Calculated properties

formula; symmetry; method; remark; formation energy [eV/atom]; lab value
YSc5N6; No. 12; PET-OMat-S (machine-learned potential); -; -1.91; -
ordered WSe0.75Te1.25; No. 156; rev-vdW-DF2; -; -0.21; -
Mo3Mn3IrPd; No. 6; PET-OMat-S (machine-learned potential); -; -0.01; -
Pb3C2Ge; No. 156; revTPSS; doubtful: it includes the strain energy of another functional's geometry; 1.15; -
SnSSe; No. 186; PBE+D3(BJ); -; -0.19; -
FePTe3; No. 12; vdW-DF-C09; -; 0.07; -
InSb3SeTe5; No. 8; DFT (LDA); -; -0.10; -
RbKPtI6; No. 216; DFT-PBEsol; -; -0.97; -
Zn2LaTaN4; No. 119; DFT-PBEsol; -; -0.58; -
spinel Y2CdSe4; Fd-3m; DFT-PBEsol; -; -1.50; -
BaPbO2; No. 28; DFT-PBEsol; -; -1.93; -
zinc-blende aluminum phosphide; -; rSCAN; -; -0.78; formation enthalpy -167 kJ/mol (zinc blende, 298 K)
SnMoS4; No. 10; r²SCAN+rVV10; doubtful: it includes the strain energy of another functional's geometry; -0.57; -
Cu2CdPbSe4; No. 99; rev-vdW-DF2; -; -0.06; -
cubic rubidium lead bromide; -; DFT-PBE; -; -1.34; -
Ga3As2Sb; C2221; DFT (r2SCAN); doubtful: it includes the strain energy of another functional's geometry; -0.36; -
baddeleyite-type hafnium oxide; -; PBE+D3(BJ); -; -3.53; formation enthalpy -1145 kJ/mol, or -3.955 eV/atom (298 K, Barin thermochemical tables)
Fe2CoPtB2; No. 8; SevenNet-0 (machine-learned potential); -; -0.24; -
Na4RhO4; No. 87; DFT-PBE; -; -1.23; -
Fe7Co4Ni3; No. 6; RPBE; doubtful: it includes the strain energy of another functional's geometry; 0.03; -
SrCaPb2S6; No. 121; DFT-PBEsol; -; -0.84; -
Ba2WTeO8; No. 82; LAK; -; -2.50; -
SrMn2Si2; No. 99; PET-OMat-S (machine-learned potential); -; -0.07; -
GaInB2As4; No. 123; DFT (LDA); doubtful: it includes the strain energy of another functional's geometry; 0.76; -